Calculated properties

Calculations on Ge2BiGaTe5 (P3m1) with DFT (LDA) yield an atomic volume of 27.0 Å3/atom.
With r2SCAN+D4, we obtain for diantimony tritelluride (R-3m) an atomic volume of 33.0 Å3/atom. Experiment gives Sb2Te3 (R-3m) a volume of 31.97 Å³/atom (302 K, diffraction).
With PET-OMAD-S (machine-learned potential), we obtain for AlTaO4 (Cmmm) (+2% biaxial strain in the (100) plane) an atomic volume of 10.7 Å3/atom. As measured, unstrained AlTaO4 (C2/m) has a volume of 11.73 Å³/atom (diffraction).
With DFT (PBEsol), we obtain for monoclinic cobalt monogermanide (C2/m) (-0.8% (001) biaxial strain) an atomic volume of 12.7 Å3/atom.
Calculations on YPdScO4 (I4mm) with MACE-MPA-0 (machine-learned potential) yield an atomic volume of 12.7 Å3/atom.
Calculations on TiBi2S6 (Fdd2) (-1.5% (001) biaxial strain) with DFT (PBE) yield an atomic volume of 34.9 Å3/atom.
With MACE-MPA-0 (machine-learned potential), we obtain for Sr2PtO2S2 (Imm2) (-0.5% uniaxial deformation along [001]) an atomic volume of 19.7 Å3/atom.
Calculations on 8H-zinc monosulfide (-4.5% (0001) biaxial strain) with Stillinger-Weber (force field) yield an atomic volume of 19.1 Å3/atom. When unstrained ZnS (8-layer polytype, P63mc) is measured, the volume is 19.71 Å³/atom (diffraction).